Calculations on Ba$_{2}$AuAlO$_{4}$ (barium gold aluminum oxide) (No. 123) with MACE-MPA-0 (machine-learned potential) yield a volume of 16 A^3/atom.

In the lab, ScAlCO (R-3m) shows a volume of 11.55 Å³/atom (293 K, diffraction). With hybrid DFT (HSE06), we obtain for ScAlCO (No. 166) a volume of 12 A^3/atom.

With hybrid DFT (HSE06), we obtain for Sn$_{3}$ZnSe$_{4}$ (tin zinc selenide) (No. 38) a volume of 27 A^3/atom.

Calculations on La2PdIrMg4 (Amm2) with HSE12+SOC yield a volume of 23 A^3/atom.

With DFT (r2SCAN), we obtain for ScSbNi$_{2}$O$_{6}$ (No. 146) (-1% biaxial strain in the (11-20) plane) (remark: not the ground state) a volume of 11 A^3/atom.

With DFT-PBEsol, we obtain for HfZrO$_{4}$ (hafnium zirconium oxide) (No. 31) (+3% uniaxial strain along [100]) a volume of 10 A^3/atom.

Calculations on Sr$_{2}$Li$_{2}$CoO$_{2}$S$_{2}$ (No. 139) (+0.75% uniaxial strain along [001]) with MACE-MPA-0 (machine-learned potential) (remark: doubtful: it relaxed to a cell whose proportions differ from the given one's by over 8%) yield a volume of 16 A^3/atom.

Calculations on IrPt3 (I4/mmm) with r²SCAN+rVV10 yield a volume of 15 A^3/atom.

Calculations on intermetallic YScAg$_{4}$ (No. 65) with DFT-PBEsol yield a volume of 19 A^3/atom.

With DFT (r2SCAN), we obtain for BeZnS2 (Pmc21) a volume of 17 A^3/atom.

In the lab, CuAsS (Pnma) shows a volume of 19.37 Å³/atom (diffraction). Calculations on lautite (CuAsS) with DFT-PBEsol yield a volume of 19 A^3/atom.

With hybrid DFT (HSE06), we obtain for MgSnAs2 (Pna21) a volume of 28 A^3/atom.